Computed values

At the r2SCAN level, LiTaF6 (R-3, rhombohedral) shows a band-gap shift per unit pressure of 60.2 meV/GPa, a theoretical derivative of the band gap with respect to ln V of -0.57 eV, a theoretical slope of the minimum direct gap vs. ln(V/V_0) of -0.57 eV and a hydrostatic bulk modulus of 9.5 GPa.

At the r²SCAN+rVV10 level, smirnite (Bi2O2(TeO3)) shows a band-gap shift per unit pressure of -133 meV/GPa, a theoretical derivative of the band gap with respect to ln V of 7.18 eV, a theoretical slope of the minimum direct gap vs. ln(V/V_0) of 7.18 eV and a hydrostatic bulk modulus of 54.0 GPa.

At the r²SCAN+rVV10 level, PbS (P63/mmc) shows a band-gap shift per unit pressure of -90.4 meV/GPa, a theoretical derivative of the band gap with respect to ln V of 5.18 eV, a theoretical slope of the minimum direct gap vs. ln(V/V_0) of 2.43 eV and a hydrostatic bulk modulus of 57.4 GPa. In experiments on PbS (Fm-3m), the pressure slope of the gap is -91 meV/GPa (295 K, direct gap, optical absorption edge). In experiments on PbS (galena, Fm-3m), the bulk modulus is 58.6 GPa (298 K, adiabatic, from single-crystal constants).

At the r²SCAN+rVV10 level, Mg3Al2Se6 (R3, rhombohedral) shows a band-gap shift per unit pressure of 71.3 meV/GPa, a theoretical derivative of the band gap with respect to ln V of -2.64 eV, a theoretical slope of the minimum direct gap vs. ln(V/V_0) of -2.70 eV and a hydrostatic bulk modulus of 37.1 GPa.

According to r²SCAN+rVV10, C16H11AgF2N3O2P (P-1) has a band-gap shift per unit pressure of -56.8 meV/GPa, a theoretical derivative of the band gap with respect to ln V of 0.64 eV, a theoretical slope of the minimum direct gap vs. ln(V/V_0) of 0.72 eV and a hydrostatic bulk modulus of 11.3 GPa.

At the r²SCAN+U level, V2Si2O7 (P-1, triclinic) shows a band-gap shift per unit pressure of -12.0 meV/GPa, a theoretical derivative of the band gap with respect to ln V of 2.06 eV, a theoretical slope of the minimum direct gap vs. ln(V/V_0) of 2.02 eV, a logarithmic volume derivative of the magnetic moment of 0.24 and a hydrostatic bulk modulus of 171 GPa.

At the r2SCAN level, DyMoO4F (P21/c, monoclinic) (remark: 4f levels left out) shows a band-gap shift per unit pressure of 4.8 meV/GPa, a theoretical derivative of the band gap with respect to ln V of -0.45 eV, a theoretical slope of the minimum direct gap vs. ln(V/V_0) of -0.43 eV and a hydrostatic bulk modulus of 93.7 GPa.

According to r2SCAN, MgPt3O6 (Cmmm, orthorhombic) has a band-gap shift per unit pressure of 13.0 meV/GPa, a theoretical derivative of the band gap with respect to ln V of -2.74 eV, a theoretical slope of the minimum direct gap vs. ln(V/V_0) of -2.80 eV and a hydrostatic bulk modulus of 211 GPa.

At the r²SCAN+U level, CsFeP2O7 (P21/c, monoclinic) shows a band-gap shift per unit pressure of 40.8 meV/GPa, a theoretical derivative of the band gap with respect to ln V of -2.52 eV, a theoretical slope of the minimum direct gap vs. ln(V/V_0) of -2.59 eV, a logarithmic volume derivative of the magnetic moment of 0.00 and a hydrostatic bulk modulus of 61.7 GPa.

At the r²SCAN+rVV10 level, C8H8BrNO2 (P21, monoclinic) shows a band-gap shift per unit pressure of -16.9 meV/GPa, a theoretical derivative of the band gap with respect to ln V of 0.20 eV, a theoretical slope of the minimum direct gap vs. ln(V/V_0) of 0.55 eV and a hydrostatic bulk modulus of 11.7 GPa.

At the r2SCAN level, SrGeO3 (P21/c, monoclinic) shows a band-gap shift per unit pressure of 8.9 meV/GPa, a theoretical derivative of the band gap with respect to ln V of -0.39 eV, a theoretical slope of the minimum direct gap vs. ln(V/V_0) of -0.77 eV and a hydrostatic bulk modulus of 44.1 GPa. As measured, SrGeO3 (Pm-3m) has a bulk modulus of 194 GPa (powder X-ray diffraction in a diamond anvil cell).

At the r²SCAN+rVV10 level, Ge7F16 (Cc, monoclinic) shows a band-gap shift per unit pressure of -10.9 meV/GPa, a theoretical derivative of the band gap with respect to ln V of 0.26 eV, a theoretical slope of the minimum direct gap vs. ln(V/V_0) of -0.06 eV and a hydrostatic bulk modulus of 24.1 GPa.

According to r²SCAN+U, K2Mn3(HPO3)4 (R-3m, rhombohedral) has a band-gap shift per unit pressure of -55.0 meV/GPa, a theoretical derivative of the band gap with respect to ln V of 3.57 eV, a theoretical slope of the minimum direct gap vs. ln(V/V_0) of 3.57 eV, a logarithmic volume derivative of the magnetic moment of 0.05 and a hydrostatic bulk modulus of 64.9 GPa.

According to r²SCAN+U, ZnCrSnF6 (Cc, monoclinic) has a band-gap shift per unit pressure of -47.0 meV/GPa, a theoretical derivative of the band gap with respect to ln V of 1.15 eV, a theoretical slope of the minimum direct gap vs. ln(V/V_0) of 1.15 eV, a logarithmic volume derivative of the magnetic moment of 0.01 and a hydrostatic bulk modulus of 24.5 GPa.

According to r²SCAN+rVV10, K2PdCl4 (P4/mmm, tetragonal) has a band-gap shift per unit pressure of -77.0 meV/GPa, a theoretical derivative of the band gap with respect to ln V of 1.32 eV, a theoretical slope of the minimum direct gap vs. ln(V/V_0) of 0.92 eV and a hydrostatic bulk modulus of 17.1 GPa.

At the r2SCAN level, CuMgScSe3 (P21/m, monoclinic) shows a band-gap shift per unit pressure of -12.7 meV/GPa, a theoretical derivative of the band gap with respect to ln V of 0.77 eV, a theoretical slope of the minimum direct gap vs. ln(V/V_0) of 0.74 eV and a hydrostatic bulk modulus of 61.1 GPa.

At the r²SCAN+rVV10 level, TlCu(CO3)(OH) (P63/m, hexagonal) shows a band-gap shift per unit pressure of 9.8 meV/GPa, a theoretical derivative of the band gap with respect to ln V of -0.32 eV, a theoretical slope of the minimum direct gap vs. ln(V/V_0) of 1.25 eV, a logarithmic volume derivative of the magnetic moment of 0.05 and a hydrostatic bulk modulus of 32.3 GPa.

According to r²SCAN+rVV10, BaCa2SbAs (P4mm, tetragonal) has a band-gap shift per unit pressure of -29.7 meV/GPa, a theoretical derivative of the band gap with respect to ln V of 0.81 eV, a theoretical slope of the minimum direct gap vs. ln(V/V_0) of 0.82 eV and a hydrostatic bulk modulus of 27.3 GPa.

According to r²SCAN+U, ZnCoCr4O8 (F-43m, cubic) has a band-gap shift per unit pressure of 2.4 meV/GPa, a theoretical derivative of the band gap with respect to ln V of -0.48 eV, a theoretical slope of the minimum direct gap vs. ln(V/V_0) of -0.48 eV, a logarithmic volume derivative of the magnetic moment of 0.21 and a hydrostatic bulk modulus of 198 GPa.

At the r²SCAN+rVV10 level, C4H14MgN2O10P2 (P21, monoclinic) shows a band-gap shift per unit pressure of -12.0 meV/GPa, a theoretical derivative of the band gap with respect to ln V of 0.39 eV, a theoretical slope of the minimum direct gap vs. ln(V/V_0) of 0.39 eV and a hydrostatic bulk modulus of 32.4 GPa.

At the r²SCAN+rVV10 level, CsNbCl6 (C2/c, monoclinic) shows a band-gap shift per unit pressure of -33.4 meV/GPa, a theoretical derivative of the band gap with respect to ln V of 0.49 eV, a theoretical slope of the minimum direct gap vs. ln(V/V_0) of 0.41 eV and a hydrostatic bulk modulus of 14.8 GPa.

According to r²SCAN+U, Mg4NiO5 (C2/m) has a band-gap shift per unit pressure of 8.7 meV/GPa, a theoretical derivative of the band gap with respect to ln V of -1.53 eV, a theoretical slope of the minimum direct gap vs. ln(V/V_0) of -1.91 eV, a logarithmic volume derivative of the magnetic moment of -0.01 and a hydrostatic bulk modulus of 175 GPa.

According to r2SCAN, Ba3CaP2N6 (P-3m1) has a band-gap shift per unit pressure of 35.6 meV/GPa, a theoretical derivative of the band gap with respect to ln V of -2.41 eV, a theoretical slope of the minimum direct gap vs. ln(V/V_0) of -2.41 eV and a hydrostatic bulk modulus of 67.8 GPa.

At the r²SCAN+rVV10 level, GeN4H10F6 (P21/c) shows a band-gap shift per unit pressure of -44.7 meV/GPa, a theoretical derivative of the band gap with respect to ln V of 1.27 eV, a theoretical slope of the minimum direct gap vs. ln(V/V_0) of 1.27 eV and a hydrostatic bulk modulus of 28.3 GPa.